Simulation summary

| Compound | Space group | System | Method | Remark | Result | measured |
|---|---|---|---|---|---|---|
| Al2PAs | R3m | - | PBE+D4 | - | volume 21.5 Å^3/atom | - |
| HfZr3Nb2N6 | P3m1 | +1% biaxial strain in the (0001) plane | r²SCAN | - | volume 11.7 Å^3/atom | - |
| Ga2PN | P-4m2 | at 4 GPa | PBE | - | lattice constant a 3.528 Å; unit-cell parameter c 4.957 Å; density 4.964 g/cm^3; average nearest-neighbor distance 2.102 Å; shortest Ga–X distance (X in the first shell) 2.042 Å; largest Ga–ligand distance in the first coordination shell 2.283 Å | - |
| TaW6 | I4/mmm | +1.5% biaxial strain in the (001) plane | EAM (force field) | - | strain energy 11.06 meV/atom; mean in-plane normal stress in the tension-positive convention 7.234 GPa | - |
| In4SSe5 | - | sheet | rVV10 | - | electron affinity χ 5.84 eV | - |
| W2MoReS8 | P-6m2 | at 1 GPa | r²SCAN+D3(BJ) | - | density of states N(E) averaged over approximately E_F ± 0.4 eV 0.281 states/eV per atom | - |
| WC-type molybdenum mononitride | P-6m2 | - | PBE | - | density 8.970 g/cm^3; average nearest-neighbor distance 2.186 Å; lattice constant a 2.872 Å; unit-cell parameter c 2.850 Å; ⟨d⟩ from the Mo site to its 6 NNs 2.186 Å | a = 2.86, c = 2.8 Å (Bh (WC type)); MoN (hexagonal): density 9.2 g/cm³ (298 K) |
| vacancy-ordered double perovskite rubidium hexachlorotitanate(IV) | Fm-3m | - | PET-MAD-S 1.6 (machine-learned potential) | - | formation energy -2.13 eV atom⁻¹ | formation enthalpy -1767 kJ/mol |
| ordered In0.8Al0.2P | R3m | -1.2% biaxial strain in the (10-10) plane | PBE | - | reciprocal of the direction-averaged inverse hole effective mass 0.167 m0; strain energy 2.931 meV/atom; mean in-plane normal stress in the tension-positive convention -1.540 GPa | - |
| Li2BaTa2O7 | I4/mmm | -1.5% uniaxial strain along [110] | PBE0@PBE | - | calculated band-gap energy 4.68 eV | - |
| Ru5CuAl6 | Cmmm | -3.6% uniaxial strain along [001] | PBE | - | density of states N(E) averaged over approximately E_F ± 0.4 eV 0.491 states/eV per atom | - |
| CdIn2SnSb4 | Cm | +0.75% biaxial strain in the (001) plane | r²SCAN | doubtful | density of states N(E) averaged over approximately E_F ± 0.2 eV 0.023 states/eV per atom | - |
| ZrMoN2 | P-3m1 | - | PET-MAD-S 1.6 (machine-learned potential) | - | bulk elastic modulus 262 GPa | - |
| fcc iridium | - | - | GFN1-xTB (tight binding) | - | G_H 108.8 GPa; aggregate Young's modulus Y (VRH) 278.6 GPa; C11 349.6 GPa; C12 141.8 GPa; C44 112.3 GPa | shear modulus 220.6 GPa, Young's modulus 517 GPa, C11 580 GPa (single crystal, 300 K), C12 242 GPa (fcc, 298 K), C44 270 GPa (0 K) |
| Sn6SiC5 | Cm | - | PBEsol | - | volume 18.1 Å^3/atom | - |
| AsNbO4 | Cmcm | on the lattice of AsVO4 | WC | - | calculated band-gap energy 0.37 eV | - |
| ordered Sn0.25Si0.25Ge0.5 | R3m | - | vdW-DF2 | - | volume 28.8 Å^3/atom | - |
| ordered Ge0.5Si0.5O2 | Cmmm | at 8 GPa | PBE | - | CBM effective mass 0.35 m0 | - |
| LuSbAs | C2 | -1.5% uniaxial strain along [010] | RPBE | - | density of states N(E) averaged over approximately E_F ± 0.4 eV 0.252 states/eV per atom | - |
| SnGeS2Te2 | Pm | at 1.5 GPa | PBE+D3(BJ) | - | volume 23.6 Å^3/atom | - |
| HfNb3N4 | Pmm2 | +1.5% biaxial strain in the (010) plane | LDA | - | calculated band-gap energy 0.00 eV | - |
| AlGa2P3 | I-4m2 | +3% biaxial strain in the (001) plane | PBEsol | - | calculated minimum direct energy gap 1.235 eV | - |
| ordered Hg0.25Cd0.75S | Pm | at 4.5 GPa | r²SCAN | - | CBM effective mass 0.13 m0 | - |
| BaPd2PAs | P4/mmm | +2% biaxial strain in the (001) plane | MACE-MPA-0 (machine-learned potential) | - | volume 22.1 Å^3/atom | - |
| Rb2Cs2PI | R-3m | - | PBE+D3(BJ) | - | G_H 3.24 GPa; aggregate Young's modulus Y (VRH) 8.64 GPa; C11 14.31 GPa; C12 8.66 GPa; C13 6.03 GPa; C33 9.92 GPa | - |
| La2ScAlO6 | I4/m | - | PBE | doubtful: it includes the strain energy of another functional's geometry | formation energy -3.34 eV atom⁻¹ | - |
| Cd2SnCuO4 | P4mm | - | PBE+D3 | - | calculated band-gap energy 0.00 eV | - |
| YCo2Ge2 | I4/mmm | - | PBE | - | volume 15.9 Å^3/atom | - |
| Fe6Ga2C | P4/mmm | -2.4% biaxial strain in the (100) plane | PBEsol | - | volume 10.7 Å^3/atom | - |
| Mg2Sb3AsO12 | Cmm2 | - | PBEsol | - | CBM effective mass 0.27 m0 | - |
| NbWSe4 | P-3m1 | -2.4% biaxial strain in the (0001) plane, other dimensions held | r²SCAN+D3(BJ) | - | density of states N(E) averaged over approximately E_F ± 0.4 eV 0.383 states/eV per atom; strain energy 18.19 meV/atom; mean in-plane normal stress in the tension-positive convention -5.867 GPa | - |
| GeBiSb3Te7 | P3m1 | -3.6% biaxial strain in the (0001) plane | rev-vdW-DF2 | - | lattice strain perpendicular to the (0001) planes 4.029 % | - |